{"formula": "face-centered cubic silver", "xc": "GGA-PBEsol", "room-temperature resistivity [μΩ·cm]": 1.6, "measured": "resistivity = 1.6 μΩ cm (fcc, 293 K)"}
{"formula": "Si2GeSn", "sg": "P-4m2", "case": "+1% biaxial strain in the (001) plane", "xc": "WC", "V/N [Å3/atom]": 24.8}
{"formula": "zinc blende indium antimonide", "sg": "F-43m", "xc": "GGA-PBEsol", "V/N [Å3/atom]": 34.6, "measured": "volume = 33.85 Å³/atom (diffraction)"}
{"formula": "c-boron nitride", "case": "at 8 GPa", "xc": "GGA-PBEsol", "theoretical bandgap energy [eV]": 4.37, "measured": "BN (zincblende, F-43m) at ambient pressure: band gap = 6.4 eV (300 K, indirect)"}